Calculated properties

PET-OMat-S (machine-learned potential) predicts that ReSTe [F-43m] (+1% biaxial strain in the (111) plane) has an energy difference ΔE with respect to the unstrained lattice of 2.050 meV atom⁻¹ and a direction-averaged in-plane stress σ_ip (positive for tension) of 1.501 GPa.

MACE-MPA-0 (machine-learned potential) predicts that MgCdHfO4 [Imma] has a softest optical mode frequency at q = 0 (negative if unstable) of 79.27 cm⁻¹.

r2SCAN predicts that BaYCu2Ga2 [P-3m1] has a density of states within about 0.2 eV of the Fermi energy of 0.615 states/eV per atom.

PBEsol predicts that CsCrTe2 [R3m] (ε_biax = -0.5% in the (0001) plane) has a V/N of 31 Å³ per atom.

optB88-vdW predicts that TiVGe4 [F222] (+1.6% biaxial strain in the (001) plane) has a density of states within about 0.2 eV of the Fermi energy of 0.479 states/eV per atom.

PET-OMAD-S (machine-learned potential) gives CrB-type niobium monoboride (uniaxial strain ∥ [100]: +1%) an energy difference ΔE with respect to the unstrained lattice of 1.204 meV atom⁻¹ and a uniaxial stress (tension positive) of 3.476 GPa.

When unstrained TiAl2 (I41/amd) is measured, a = 3.971, c = 24.313 Å (powder, X-ray diffraction) and the density is 3.512 g/cm³ (X-ray density). r2SCAN gives TiAl2 [I41/amd] (ε_biax = -0.8% in the (100) plane) a lattice constant c of 23.95 angstrom, a density of 3.632 g cm⁻³, a ⟨d_NN⟩ of 2.712 angstrom, a shortest Ti nearest-neighbour distance of 2.708 angstrom, a first-shell Ti bond distance (max.) of 3.002 angstrom and an out-of-plane strain normal to (100) of 0.511 %.

HSE06 predicts that LaAlP2O6 [R-3m] has a calculated E_g of 4.2 eV.

WC gives In5GaP6 [P3m1] an electron effective mass of 0.06 m₀.

HISS gives LaAuAg [I4mm] a calculated E_g of 0.0 eV.

MACE-MPA-0+D3(BJ) (machine-learned potential) predicts that ordered Mg0.5Zn0.5Ga2O4 [Amm2] has a softest optical mode frequency at q = 0 (negative if unstable) of 26.70 cm⁻¹.

DSH gives ordered W0.5Mo0.5AsBr [P3m1] a calculated E_g of 0.9 eV.

HSE06 gives Au2CuPbS4 [I-42m] a calculated E_g of 0.0 eV.

LDA gives ZnS2C2Te6F6 [R-3] a density of states within about 0.4 eV of the Fermi energy of 0.284 states/eV per atom.

LDA gives Nb5Zn [P4/mmm] (lattice fixed to that of Zr5Zn) a calculated E_g of 0.0 eV.

r2SCAN gives Zr2MoGe2 [P4/mbm] (+2% biaxial strain in the (100) plane) a lattice constant c of 3.905 angstrom, a density of 7.713 g cm⁻³, a ⟨d_NN⟩ of 2.642 angstrom, a shortest Ge nearest-neighbour distance of 2.557 angstrom, a first-shell Ge bond distance (max.) of 2.880 angstrom and an out-of-plane strain normal to (100) of -1.812 %.

HSE06 gives ordered LaCuAl0.5In0.5Ga2 [Pmm2] (remark: without LO-TO splitting) a highest-frequency Γ mode without LO–TO splitting of 270 cm⁻¹.

HISS gives CaLaPd2Pb2 [P-3m1] a calculated E_g of 0.0 eV.

HSE06 gives Gd2B3C2 [Cmmm] (uniaxial strain ∥ [001]: -0.75%) a calculated E_g of 0.0 eV.

HSE06 gives LaRuAl [C2/m] a calculated E_g of 0.0 eV.

LDA+U gives C4Cl3CoO4Si [R3] a V/N of 17 Å³ per atom.

HSE06 predicts that Sr5SSe4 [Immm] has a calculated E_g of 3.1 eV.

r2SCAN+D3(BJ) gives TaNbTe [P4mm] a density of states within about 0.2 eV of the Fermi energy of 0.727 states/eV per atom.

MGGAC predicts that Sc2MnNi3 [Cmmm] has a density of states within about 0.2 eV of the Fermi energy of 0.669 states/eV per atom, a DOS spin polarization near E_F of -25.03 % and a maximum atom-resolved spin moment of 3.870 μ_B.